Calculated properties

hexagonal diamond Si [P63/mmc], +1.2% biaxial strain in the (0001) plane by DFT (LDA) -> lowest optical phonon frequency at Γ (imaginary shown as negative) 95.23 cm⁻¹
AlCl3, sheet by DFT (PBEsol) -> lowest optical phonon frequency at Γ (imaginary shown as negative) 110.7 cm⁻¹
orthorhombic NbWCN [Pmm2, #25], -4.5% (010) biaxial strain by DFT (PBEsol) -> lowest optical phonon frequency at Γ (imaginary shown as negative) 216.6 cm⁻¹
cubic Ta2MoHg [Fm-3m, #225], at a pressure of 4 GPa by DFT (r2SCAN) -> lowest optical phonon frequency at Γ (imaginary shown as negative) 124.3 cm⁻¹
NiAs-type AuSn, -3% (11-20) biaxial strain by DFT (PBEsol) -> lowest optical phonon frequency at Γ (imaginary shown as negative) 49.05 cm⁻¹
orthorhombic InGaNSb [Pmm2, #25] by rev-vdW-DF2 (remark: doubtful: the pseudopotential, basis or grid may have caused an error) -> lowest optical phonon frequency at Γ (imaginary shown as negative) 35.00 cm⁻¹
orthorhombic ordered Ta0.5Nb0.5As [Imm2, #44], (001) plane strained biaxially by +1%, remaining dimensions unchanged by DFT (r2SCAN) -> lowest optical phonon frequency at Γ (imaginary shown as negative) 128.8 cm⁻¹
anti-NiAs-type NbN, +1.6% (0001) biaxial strain by DFT (PBE) -> lowest optical phonon frequency at Γ (imaginary shown as negative) 153.5 cm⁻¹
tetragonal BaSrOS [P4/mmm, #123] by MACE-MPA-0+D3(BJ) (machine-learned potential) -> lowest optical phonon frequency at Γ (imaginary shown as negative) -162.4 cm⁻¹
zinc blende BAs, (001) plane strained biaxially by +1%, remaining dimensions unchanged by DFT (PBE) -> lowest optical phonon frequency at Γ (imaginary shown as negative) 664.9 cm⁻¹, mean electronic dielectric constant ε∞ 9.961
cubic RbBr [Pm-3m, #221], applied [001]–[110] shear of +6.75% by DFT (PBEsol) -> lowest optical phonon frequency at Γ (imaginary shown as negative) 58.92 cm⁻¹, mean electronic dielectric constant ε∞ 2.997, static refractive index n(0) averaged over directions 1.731; vs experimental value: unstrained RbBr (Fm-3m): refractive index = 1.553 (powder, at 589 nm, grain immersion in white light); unstrained RbBr (phase not stated): electronic permittivity = 2.34 (squared refractive index extrapolated from visible to infinite wavelength)
trigonal ZrV2N3 [P-3m1, #164] by PET-OMAD-S (machine-learned potential) -> lowest optical phonon frequency at Γ (imaginary shown as negative) 137.2 cm⁻¹
tetragonal Li2La2Si3O10 [I4/mmm, #139] by DFT (PBEsol) -> lowest optical phonon frequency at Γ (imaginary shown as negative) -204.8 cm⁻¹
tetragonal ordered Sn0.1Si0.4Ge0.5 [I-4m2, #119] by PET-OMat-S (machine-learned potential) -> lowest optical phonon frequency at Γ (imaginary shown as negative) 53.44 cm⁻¹
rhombohedral CsAsF6 [R-3, #148], in the unit cell of CsSbF6 by DFT (LDA) -> lowest optical phonon frequency at Γ (imaginary shown as negative) 60.54 cm⁻¹, mean electronic dielectric constant ε∞ 2.165, static refractive index n(0) averaged over directions 1.472, birefringence Δn (ne − no) 0.011
tetragonal TiAlC2 [P4/mmm, #123] by PET-OMAD-S (machine-learned potential) -> lowest optical phonon frequency at Γ (imaginary shown as negative) 146.5 cm⁻¹